DFT results

crystal  space group  functional  result  lab value
Cu4 Lu1 Ni1  F-43m, cubic  r²SCAN  α<sub>sol</sub> (flat surface) 35 %; Q<sub>LSP</sub> (−ε′/ε″) at 633 nm 0.58; spectral reflectance at 633 nm 67 %; visible light transmittance of a film 10 nm thick 27 %; ΔR between polarizations at 633 nm 0 points; middle principal plasma frequency normalised by the highest 1  -
Pt1 Sc1 Zn1  Cmcm, orthorhombic  phonons alone in PBEsol, at 300 K, with spin-orbit coupling  electron-phonon resistivity at 300 K (SOC included) 17.28 μΩ·cm; conduction-electron mean free path at 300 K with spin-orbit effects included 9.1 nm  -
H2 Tc1 Y2  I4/mmm, tetragonal  a learned potential, on a structure that the potential relaxed and DFT didn't  MLIP-relaxed volume (no DFT relaxation) 15.13 Å3/atom; E<sub>f</sub> (MLIP energy and geometry, not DFT-relaxed) -0.283 eV per atom; MLP-predicted formation energy with respect to competing phases for a structure relaxed by the MLP only, without DFT 226 meV/atom  -
Sr8TiSn3O16  Immm  HSE  calculated electronic band gap 5.0 eV  -
tellurium(IV) oxide (TeO<sub>2</sub>)  Fdd2, orthorhombic  r²SCAN  electronic contribution to the dielectric constant from r2SCAN 4.40  TeO2 (alpha, tetragonal paratellurite, P41212): electronic permittivity = 5.38 (single crystal, along c, 300 K, FT-IR reflectance)
Be2 Ta3  P4/mbm, tetragonal  r²SCAN  heat of formation -0.2 eV per atom  -
Ga1 O2 Pt1  R-3m, rhombohedral  r²SCAN  electrical resistivity at 300 K 6 μΩ·cm  -
Ba1 Cd1 Te2  P6<sub>3</sub>mc, hexagonal  r²SCAN  heat of formation -1.2 eV per atom  -